According to r²SCAN+SOC, HfSc5Au8 in Cmmm (remark: doubtful: it includes the strain energy of another functional's geometry) has a ΔHf of -0.74 eV per atom.
At the DFT-r2SCAN level, a (1 0 0)-oriented Ti₄Mo surface in #87 (7.2 Å film) shows a vacuum work function of 3.74 eV.
At the PET-OMat-S (machine-learned potential) level, Ga substituting for In (next to 4 Au and 2 Ni) in NiAu5In4 in P-1 (1 in 12) (remark: doubtful: it relaxed to a cell whose proportions differ from the given one's by over 8%) shows a ΔE_sub of 0.05 eV.
According to mBEEF, a (001) thin film of Hf₄VC₅ (about 11 Å thick ({100} on the underlying cubic axes)) (remark: doubtful) has a density of states within about 0.2 eV of the Fermi energy of 0.242 states/eV per atom.
At the PET-MAD-S 1.6 (machine-learned potential) level, ScTe₄ in #124 shows a GH of 14.23 GPa, a VRH Young's modulus of 36.45 GPa, an elastic constant C11 of 57.24 GPa, an elastic constant C12 of 17.61 GPa, an elastic constant C13 of 14.47 GPa and an elastic constant C33 of 44.07 GPa.
According to DFT-r2SCAN, Hg2SSe in I-42d has a cell parameter a of 6.057 angstrom, a cell length c of 12.10 angstrom, a crystal density of 7.667 g/cm³, an average nearest-neighbor distance of 2.597 angstrom and a separation of the closest pair of atoms of 2.571 angstrom.
According to HSE06+D3(BJ), Te replacing S (site 2 of 2) in ordered HfS₀.₈Se₁.₂ in #2 (1 in 8) has a theoretical largest eigenvalue gap in the neighborhood of the Fermi level of 1.214 eV and a theoretical gap between the highest occupied and lowest unoccupied levels of 1.214 eV. In experiments on undoped HfS0.8Se1.2 (alloy, CdI2-type layered hexagonal, P-3m1), the band gap is 1.54 eV (300 K, optical absorption).
According to DFT-HSE06, a (1 0 0)-oriented Cd₄MnS₄Se surface in #82 (18.3 Å film) has a theoretical band gap of 1.58 eV.
According to MS-PBEl, a (0 0 1)-oriented Mg₈Bi surface in #139 (8.9 Å film) (remark: doubtful: it includes the strain energy of another functional's geometry) has a γ_surf of 0.67 J/m2.
According to DFT-HSE06, a (0 1 0)-oriented Mg₂Pt₃Al surface in #65 (18.5 Å film) has a density of states within about 0.2 eV of the Fermi energy of 0.261 states/eV per atom.
At the SevenNet-l3i5 (machine-learned potential) level, a neutral vacant Ba site (14-fold site) in Ba₄CaInAl₅ in #187 (44-atom cell, from the pure elements) shows an energy of formation of 1.19 eV.
According to DFT-HSE06, a (112̄0)-oriented dilead trioxide surface in #148 (8.6 Å film) has an electron affinity of 4.54 eV.
At the DFT-PBEsol level, Ti₆CrGa₅ in #71 shows an atomic volume of 14.9 Å³/atom.
At the PET-OMat-S (machine-learned potential) level, MnFe₂Ni in #187 shows a GH of 107.0 GPa, a VRH Young's modulus of 255.5 GPa, an elastic constant C11 of 305.7 GPa, an elastic constant C12 of 89.07 GPa, an elastic constant C13 of 38.54 GPa and an elastic constant C33 of 310.6 GPa.
At the DFT-r2SCAN level, a (112̄0)-oriented wurtsalt ZnZrN₂ surface (9.8 Å film) shows a VBM depth below vacuum of 4.47 eV.
According to HISS, H replacing O (site 1 of 4) in Zn₂Si₃O₈ in #12 (1 in 24) has a theoretical largest eigenvalue gap in the neighborhood of the Fermi level of 3.248 eV, a theoretical gap between the highest occupied and lowest unoccupied levels of 2.289 eV, a net magnetic moment of the simulation cell (spin only) of 1 μB and a maximum atom-resolved spin moment of 0.077 μB.
At the DFT-PBEsol level, the (11-20) surface of corundum-type Ti2O3 in R-3c (10.1 Å film) shows a vacuum work function of 3.82 eV. Experiment gives Ti2O3 (R-3c) a work function of 3.9 eV (single crystal, (10-12) face, UHV cleaved).
According to r²SCAN+SOC, Sc replacing Y in Y₃Ni₂AuIn₃ in #157 (1 in 9) has a ΔE_sub of 0.32 eV.
At the DFT-HSE06 level, a (010) thin film of silicon(IV) sulfide (about 12 Å thick) shows a theoretical lowest direct band-gap energy E_dir of 3.655 eV.
According to DFT-r2SCAN, a neutral He interstitial in RuTlTeO6 in P312 (27-atom cell, from the pure elements) (remark: doubtful: it includes the strain energy of another functional's geometry) has an energy of formation of 0.76 eV.
At the DFT-HSE06 level, a (0 1 0)-oriented SrMgAgAl₂ surface in #44 (4.5 Å film) (remark: doubtful: it includes the strain energy of another functional's geometry) shows a γ_surf of 0.81 J/m2.
At the PBEsol+DMFT level, As replacing P in CrNi₅P in #123 (1 in 4) shows a highest long-lived on-site d-electron moment in the paramagnetic (PM) phase of 3.270 μB and a largest instantaneous d-shell magnetic moment of 3.587 μB.
At the DFT-HSE06 level, a neutral vacant Se site in Cs₂SeF₂Cl₄ in #139 (36-atom cell, from the pure elements) (remark: doubtful: it includes the strain energy of another functional's geometry) shows an energy of formation of 8.49 eV.
According to r²SCAN+D3(BJ)-ATM, SrPtCuZn in #160 (remark: doubtful) has a density of states within about 0.4 eV of the Fermi energy of 0.338 states/eV per atom.
According to rev-vdW-DF2, Bi replacing Sn in CrSnO₂ in #194 (1 in 8) has a density of states within about 0.4 eV of the Fermi energy of 0.162 states/eV per atom, a spin polarisation of the electronic states near the Fermi level of 28.37 %, a net magnetic moment of the simulation cell (spin only) of 23.62 μB and a maximum atom-resolved spin moment of 2.869 μB.
At the DFT-r2SCAN level, the (110) surface of Ti2VFe in P4/mmm (6.2 Å film) (remark: doubtful) shows a γ_surf of 2.00 J/m2.
According to HISS, a (1 0 0)-oriented MnPdNiGa surface in #119 (5.7 Å film) has a vacuum work function of 4.23 eV.
According to OFR2, ordered Hf₀.₁₂₅Zr₀.₈₇₅N in #187 has a density of states within about 0.4 eV of the Fermi energy of 0.273 states/eV per atom.
According to HISS+SOC, a (1 0 1)-oriented Ta₂VMo₃ surface in #123 (9.0 Å film) has a theoretical band gap of 0.00 eV.
At the DFT-r2SCAN level, diiron silicide in #164 (remark: doubtful) shows a density of states within about 0.4 eV of the Fermi energy of 0.416 states/eV per atom, a spin polarisation of the electronic states near the Fermi level of 40.49 % and a maximum atom-resolved spin moment of 2.767 μB.
At the rVV10 level, an isolated sheet of Hf₂Ti₂VSe₁₀ in #12 (2 layers) shows a vacuum work function of 5.63 eV.
At the BEEF-vdW level, NiCu₆Ge in #38 shows a density of states within about 0.4 eV of the Fermi energy of 0.391 states/eV per atom.